## Ti5FeN6 (space group C2/m)
MACE-MPA-0 (machine-learned potential) results
remark: not the ground state
formation energy from the elements: -1.46 eV per atom

## F18 Os1 Ru2 Zn3 (space group P3)
SevenNet-0 (machine-learned potential) results
formation energy from the elements: -1.84 eV per atom

## F3 In1 Tl1 (space group I4/mmm)
r2SCAN+rVV10 results
formation energy from the elements: -2.33 eV per atom

## Ni2 Y1 Zn4 (space group I4/mmm)
HSE06 hybrid DFT results
remark: doubtful: it includes the strain energy of another functional's geometry
formation energy from the elements: -0.25 eV per atom

## WSeTe (space group C2/m), sheet, 1 layer
vdW-DF results
remark: doubtful: it includes the strain energy of another functional's geometry
formation energy from the elements: -0.07 eV per atom

## CuAgB2S4 (space group I-4)
MACE-MPA-0 (machine-learned potential) results
formation energy from the elements: -0.26 eV per atom

## Ba1 Br2 O6 (space group C2/c)
HSE06 hybrid DFT results
formation energy from the elements: -0.66 eV per atom
experiment: formation enthalpy -752.7 kJ/mol (compiled standard thermochemical table)

## La1 Lu4 S12 Sc3 (space group Pm)
r2SCAN meta-GGA results
formation energy from the elements: -2.21 eV per atom

## Co1 Mg4 (space group C2/c)
rMS-RPBEl results
remark: doubtful: it includes the strain energy of another functional's geometry
formation energy from the elements: 0.08 eV per atom

## Rh1 Ru1 Sn1 Zn1 (space group F-43m)
PET-OMAD-S (machine-learned potential) results
formation energy from the elements: -0.33 eV per atom

## Cd1 Pb2 Sn1 Te4 (space group R3m)
r2SCAN meta-GGA results
formation energy from the elements: -0.42 eV per atom

## ThSi2 (space group P6/mmm)
GAM results
formation energy from the elements: -0.83 eV per atom
experiment: formation enthalpy -174.1 kJ/mol (hexagonal, 298 K)

## Se1 Te5 Ti2 (space group Pm)
rev-vdW-DF2 results
formation energy from the elements: -0.57 eV per atom

## Al1 Ge2 In1 Sr1 (space group P3m1)
PBEsol+D3 results
remark: doubtful: it includes the strain energy of another functional's geometry
formation energy from the elements: -0.36 eV per atom

## Rh2PdSi2 (space group P4/mbm)
GGA-PBEsol results
formation energy from the elements: -0.79 eV per atom

## Sc8BiSbTe6 (space group Immm)
GGA-PBEsol results
formation energy from the elements: -1.10 eV per atom

## B-tantala
HSE06 hybrid DFT results
formation energy from the elements: -2.96 eV per atom
experiment: Ta2O5 (phase not stated): formation enthalpy -2089.2 kJ/mol

## Ag3 Cu2 Pt1 (space group Cm)
PET-OMAD-S (machine-learned potential) results
formation energy from the elements: 0.04 eV per atom

## Sr2MoW3S12 (space group C2)
PET-OMAD-S (machine-learned potential) results
formation energy from the elements: -0.86 eV per atom

## CoPTe (space group P21/c)
MACE-MPA-0 (machine-learned potential) results
formation energy from the elements: -0.33 eV per atom

## Ge6 Mn1 Ni4 (space group I-42m)
WC results
remark: doubtful: it includes the strain energy of another functional's geometry
formation energy from the elements: -0.08 eV per atom

## Ge1 Hf1 Ta1 (space group P4/nmm)
PET-OMat-S (machine-learned potential) results
formation energy from the elements: -0.55 eV per atom

## Ga2 Mn1 Pd1 (space group P4/mmm)
r2SCAN meta-GGA results
remark: doubtful: it includes the strain energy of another functional's geometry
formation energy from the elements: -0.36 eV per atom

## BaZnGa (space group Pnma)
vdW-DF2 results
remark: doubtful: it includes the strain energy of another functional's geometry
formation energy from the elements: -0.34 eV per atom

## ZnGa4Al5 (space group P2/m)
DFT-LDA results
remark: doubtful: it includes the strain energy of another functional's geometry
formation energy from the elements: 0.05 eV per atom

## Zr2TaMoC4 (space group R3m)
SevenNet-l3i5 (machine-learned potential) results
formation energy from the elements: -0.58 eV per atom

## Br1 Cl1 Th1 (space group P21/m)
r2SCAN+SOC results
remark: doubtful: it includes the strain energy of another functional's geometry
formation energy from the elements: -1.91 eV per atom

## F6 Sr1 V1 Zn1 (space group P312)
HSE06 hybrid DFT results
formation energy from the elements: -3.27 eV per atom

## Co1 Fe1 Ni3 Pt2 (space group P2/m)
r2SCAN meta-GGA results
remark: doubtful: it includes the strain energy of another functional's geometry
formation energy from the elements: -0.03 eV per atom

## Ag1 Co3 Cu2 (space group P3m1)
r2SCAN meta-GGA results
formation energy from the elements: 0.22 eV per atom

## La1 O1 Sn1 (space group P4/nmm)
HSE06 hybrid DFT results
remark: doubtful: it includes the strain energy of another functional's geometry
formation energy from the elements: -2.27 eV per atom

## Ni3RhAl8 (space group Pm-3m)
vdW-DF-cx results
remark: doubtful: it includes the strain energy of another functional's geometry
formation energy from the elements: -0.46 eV per atom